Computed values

Calculations on S2Sn (space group Fd-3m, cubic) with r2SCAN yield an energy of formation of -0.50 eV/atom. In experiments on S2Sn (P-3m1), the formation enthalpy is -167.4 kJ/mol (298 K).
With LDA, we obtain for F6FePt (space group P-31c, trigonal) (spins alternating (0001) planes) a net moment of 0.00 μB/atom.
Calculations on C2N2Se3 (space group Pnma, orthorhombic) (on the lattice of C2N2S3) with HSE06+D3(BJ) yield a calculated smallest direct gap of 2.856 eV.
With r2SCAN, we obtain for Ru3V (space group Pm-3m, cubic) a volume of 13.4 Å³/atom.
With PBEsol, we obtain for InOTe2Y (space group P4/nmm, tetragonal) an energy of formation of -1.60 eV/atom.
Calculations on Cl5CuFr2 (space group P4/mmm, tetragonal) (-1.5% biaxial strain in the (001) plane) with PBEsol (remark: doubtful: the k-mesh, or the interpolation on it, may be too coarse) yield a net moment of 0.08 μB/atom.
Calculations on ScTiTa2O8 (space group P2) (on the lattice of LuScTa2O8) with HSE06 yield a calculated band gap of 2.46 eV.
Calculations on CoIr2PdSi2 (space group P3m1, trigonal) with PBEsol yield a volume of 12.9 Å³/atom.
With HSE06, we obtain for Cs4CuRbSb2 (space group R-3m, rhombohedral) (+2% uniaxial strain along [1-100]) a mean electron mass of 0.20 m_e.
Calculations on Ge2N3P (space group P21, monoclinic) with evGW0@r2SCAN yield an onset of strong absorption (10 per μm) of 2.725 eV, a reflectance at 589 nm of 27.65 %, a refractive index at 589 nm of 3.218, an extinction coefficient at 589 nm of 0.000, a refractive index at 193 nm of 2.458 and an extinction coefficient at 193 nm of 1.762.
With evGW@r2SCAN, we obtain for Br6TlV (space group F-43m, cubic) an onset of strong absorption (10 per μm) of 3.208 eV, a reflectance at 589 nm of 18.24 %, a refractive index at 589 nm of 2.491, an extinction coefficient at 589 nm of 0.000, a refractive index at 193 nm of 1.599 and an extinction coefficient at 193 nm of 0.283.
With PET-OMat-S (machine-learned potential), we obtain for orthorhombic PdSi an energy of formation of -0.53 eV/atom. When it is measured, the formation enthalpy is -57.7 kJ/mol, or -0.299 eV/atom (298 K).
With PBEsol, we obtain for Rh3NiAl6 (space group Amm2) a density of 6.556 g/cm³, a mean distance to the nearest neighbour of 2.535 Å, a lattice constant a of 4.367 Å, a lattice constant b of 4.366 Å, a lattice constant c of 14.06 Å and a mean distance from the Rh site to its 14 nearest neighbours of 2.769 Å.
Calculations on zircon-type AsO4Yb (-1.5% uniaxial strain along [001]) with HSE06 yield a lattice constant a of 6.987 Å, a lattice constant c of 6.128 Å, a density of 6.927 g/cm³, a mean distance to the nearest neighbour of 1.780 Å, a shortest distance from Yb to its first shell of neighbours of 2.258 Å and a longest distance from Yb to its first shell of neighbours of 2.345 Å. Experiment gives unstrained AsO4Yb (I41/amd) a = 6.971, c = 6.243 Å (293 K, diffraction).
With LDA, we obtain for ZnSc2GeN4 (space group I-42m) (on the lattice of ZnGa2GeN4) a calculated smallest direct gap of 2.965 eV.
Calculations on Nb7Si (space group I4/mmm, tetragonal) with MACE-MPA-0 (machine-learned potential) yield an elastic constant C44 of 24.18 GPa, a Poisson's ratio (Hill average) of 0.423, a longitudinal speed of sound in a polycrystal of 5.362 km/s, a transverse speed of sound in a polycrystal of 1.956 km/s and an elastic Debye temperature of 255.3 K.